Computed values

In3Al2As2Sb3 (Cm), -2% biaxial strain in the (001) plane by PET-OMAD-S (machine-learned potential) → volume 29 Å³/atom
Ru2AgCu5 (P3m1), -3% uniaxial strain along [0001] by r²SCAN → lattice constant a 2.652 Å, lattice constant c 16.77 Å, density 10.21 g/cm³, mean distance to the nearest neighbour 2.533 Å, shortest distance from Ru to its first shell of neighbours 2.586 Å, longest distance from Ru to its first shell of neighbours 2.857 Å
Ba2PH (P4/nmm) by r²SCAN → volume 28 Å³/atom
tetragonal YNbO4 (I41/a) by r²SCAN → formation energy -3.5 eV/atom
ZnN$_{6}$ (No. 5), at 2 GPa by TPSSh → calculated band gap 4.2 eV
In$_{3}$GaS$_{4}$ (No. 8), -2% biaxial strain in the (100) plane by r2SCAN+D3(BJ) → volume 24 Å³/atom
Ti2Ir2Co2ZnAl (P-4m2) by SevenNet-0 (machine-learned potential) → bulk modulus 197 GPa
C$_{5}$H$_{13}$Cl$_{3}$N$_{2}$Cd (No. 4) by HLE17 (remark: doubtful) → hole mass (harmonic mean over directions) 5.736 m_e
Ba$_{2}$AlNbO$_{6}$ (No. 225), +2% biaxial strain in the (111) plane by mBEEF → calculated band gap 3.4 eV
ScSb (No. 198) by WC (remark: doubtful: the gap is so narrow that the bands may be crossed or inverted) → calculated band gap 0.0 eV
Cs$_{4}$Se$_{2}$TeS$_{3}$ (No. 9), P1 order with 38% unlike pairs by r²SCAN (remark: doubtful: a label or description may not fit the structure that was computed) → energy relative to the P1 order with 75% unlike pairs -3.985 meV/atom
wurtzite ZnO (P63mc), +1.2% biaxial strain in the (10-10) plane by r²SCAN → volume 12 Å³/atom [lab value: unstrained ZnO (P63mc): volume = 11.90 Å³/atom (293 K, diffraction)]
Sc$_{2}$S$_{2}$Se (No. 166) by HSE06+BSE → binding energy of the lowest direct exciton 0.315 eV, energy of the lowest bright exciton 2.823 eV, refractive index at 589 nm with excitons 3.156
WRu$_{4}$NiAl$_{2}$ (No. 166), -1.2% biaxial strain in the (10-10) plane by HSE → density of states within about 0.2 eV of the Fermi level 0.439 states/eV per atom, energy relative to the unstrained cell 6.233 meV/atom, mean in-plane stress, positive in tension -6.378 GPa
rock-salt PbTe (No. 225) by PET-MAD-S 1.6 (machine-learned potential) → volume 35 Å³/atom [lab value: volume = 33.61 Å³/atom (298 K, diffraction)]
BaNb$_{2}$O$_{6}$ (No. 51), -0.8% biaxial strain in the (010) plane by GGA-PBEsol → hole mass (harmonic mean over directions) 1.915 m_e, energy relative to the unstrained cell 2.065 meV/atom, mean in-plane stress, positive in tension -2.569 GPa
TaNi$_{4}$Al$_{5}$ (No. 123), +1.5% biaxial strain in the (001) plane, other dimensions held by r²SCAN → density of states within about 0.2 eV of the Fermi level 0.393 states/eV per atom, energy relative to the unstrained cell 6.322 meV/atom, mean in-plane stress, positive in tension 5.481 GPa
LuMoO$_{4}$ (No. 15) by GGA-PBEsol → density of states within about 0.4 eV of the Fermi level 0.318 states/eV per atom, spin polarisation near the Fermi level 67.87 %, largest spin moment on one atom 0.755 μB
TiMn$_{4}$Mo$_{5}$ (No. 123) by GGA-PBEsol → lowest optical phonon at the zone centre (negative if imaginary) 60.42 cm⁻¹
CuInOTe (No. 129) by BEEF-vdW → volume 20 Å³/atom
ZrNi$_{5}$Ag$_{2}$ (No. 139) by LDA (VWN) → density of states within about 0.2 eV of the Fermi level 0.588 states/eV per atom
Rb$_{3}$SbSeTe$_{3}$ (No. 160) by r²SCAN → volume 42 Å³/atom
Zr$_{4}$SiN$_{5}$ (No. 166), at 2 GPa by GGA-PBEsol → density of states within about 0.2 eV of the Fermi level 0.341 states/eV per atom
HfTaSeTe3 (Pm), +2% biaxial strain in the (001) plane by HISS → density of states within about 0.2 eV of the Fermi level 0.338 states/eV per atom
TiPd$_{2}$O$_{6}$ (No. 162) by mBEEF → electron effective mass 0.70 m_e
Al$_{7}$P$_{4}$Sb$_{3}$ (No. 146), -2% biaxial strain in the (11-20) plane by r²SCAN → calculated smallest direct gap 1.736 eV
Ti$_{2}$Nb$_{3}$Ni$_{5}$ (No. 123) by r²SCAN → density 8.030 g/cm³, mean distance to the nearest neighbour 2.573 Å, lattice constant a 2.866 Å, lattice constant c 16.82 Å, mean distance from the Ni site to its 14 nearest neighbours 2.807 Å
La$_{2}$OsRhSi$_{4}$ (No. 38), -2% uniaxial strain along [100] by GGA-PBEsol → volume 19 Å³/atom
CsAuF$_{4}$ (No. 123) by DFT-LDA → volume 18 Å³/atom
In$_{2}$Si$_{2}$O$_{7}$ (No. 11), +1.5% uniaxial strain along [100] by GGA-PBEsol (remark: doubtful) → hole mass (harmonic mean over directions) 3.787 m_e
ψ-Au$_{3}$In$_{2}$ by r²SCAN → calculated band gap 0.0 eV
Ti$_{2}$PSb (No. 194), +2% uniaxial strain along [11-20], other dimensions held by HSE → density of states within about 0.2 eV of the Fermi level 0.285 states/eV per atom, energy relative to the unstrained cell 4.301 meV/atom, uniaxial stress, positive in tension 3.856 GPa